{"compound": "rock salt PbSe", "space_group": "Fm-3m", "method": "rMS-RPBEl", "volume [Å³/atom]": 29.8, "measured": "volume 28.67 Å³/atom (298 K, diffraction)"}